formula, symmetry, system, theory, remark, result, measured
KFeTe2, I-42d, (112) face, r2SCAN+rVV10, may be polar, surface energy 0.39 J/m², -
BiCo2GaO5, Cmcm, -, HSE06+D3, -, formation energy -1.47 eV per atom, -
LiCa2CuSeS2, R3m, -, r²SCAN, -, volume 20.1 Å³ per atom, -
Yb2Si2O7, C2/m, -, r²SCAN, -, volume 12.7 Å³ per atom, volume = 12.62 Å³/atom (diffraction)
CuCo2S4, Fd-3m, -, r²SCAN, -, magnetic moment 0.00 μB per atom, -
CuBS2, C222, (130) surface, r²SCAN, may be polar, surface energy 0.43 J/m², -
SbAs, P2/m, -, r²SCAN, -, bulk modulus 29 GPa, -
BiCu4O3, P4/nbm, -, r2SCAN+rVV10, -, calculated band gap 0.00 eV, -
WRu27Si26, Pm-3m, -, r²SCAN, -, formation energy -0.60 eV per atom, -
LiBe2AlO4, I-4, -, AFQMC on cohesion (against r2SCAN), -, correction by AFQMC to the cohesive energy -0.04 eV per atom, -
K3Na2SiP3, Cmce, (001) face, r²SCAN, -, ionization energy 2.00 eV, -
AlNbMoO7, P2_1, -, r2SCAN+rVV10, -, density 4.76 g/cm³; energy above competing phases 35 meV/atom; cohesive energy 6.33 eV/atom, -
ZnSnBi2, I-42d, -, r2SCAN+rVV10, -, bulk modulus 42 GPa, -
2H-BaMnO3, P6_3/mmc, (21-30) face, r²SCAN, -, surface energy 0.87 J/m², -
AuInHfF6, Cmme, -, r²SCAN, -, volume 16.7 Å³ per atom, -
B2O2S, P2_1/m, -, r2SCAN+rVV10, -, volume 13.9 Å³ per atom, -
MnFeO2(OH), Cmc2_1, -, r2SCAN+U+rVV10, -, largest atomic moment 4.19 μB; magnetisation 0.00 T; lead of parallel spins over the best other order -150 meV per magnetic atom, -
Fe4Mo3O14, P42/mcm, -, r2SCAN+U, -, magnetic moment 0.00 μB per atom, -
Bi2PdHfO6, P2_1/c, -, r2SCAN+rVV10, -, volume 13.9 Å³ per atom, -
FeRu, P-6m2, "j: 1.0, double counting: fixed, bands: r2scan, kelvin: 600", "r2SCAN+DMFT at 600 K with J = 1 eV and a fixed double counting, paramagnetic", -, paramagnet's gap by DMFT 0.0 eV; paramagnet's largest lasting local moment along one axis by DMFT 1.10 μB; largest instantaneous local moment along one axis by DMFT 2.27 μB, -
IrSbTe4, Pca2_1, -, r2SCAN+rVV10, -, formation energy -0.18 eV per atom, -
Li2Sc3P3S, P3m1, -, r²SCAN, -, magnetic moment 0.00 μB per atom, -
CaMgCoSnS4, P2_1/m, -, r²SCAN, -, magnetic moment 0.00 μB per atom, -
In2RuO5, P1, -, r²SCAN, -, largest atomic moment 0.98 μB; magnetisation 0.00 T, -
YMn2Fe3, P6mm, -, r²SCAN, -, bulk modulus 80 GPa, -
SrNb2O5, P2/m, no spin, r²SCAN, -, volume 13.2 Å³ per atom, -
CaPb(AsO4)2, I-4m2, -, r²SCAN, -, density 5.59 g/cm³; energy above competing phases 79 meV/atom; cohesive energy 4.41 eV/atom, -
NiRh2O4, I4_1md, -, r2SCAN+U, -, bulk modulus 194 GPa, -
La3NbS5, R-3, -, r2SCAN+rVV10, -, formation energy -1.99 eV per atom, -
CrAgAl2, P4/nmm, -, r²SCAN, -, largest atomic moment 2.30 μB; magnetisation 0.00 T; size of the spin polarisation at Fermi level 0.00 %, -
Fe7CoRh6, P4/mmm, -, r²SCAN, -, magnetic moment 2.23 μB per atom, -
HfRu2Se6, Pmn21, -, r2SCAN+rVV10, -, density 7.74 g/cm³; energy above competing phases 90 meV/atom; cohesive energy 4.82 eV/atom, -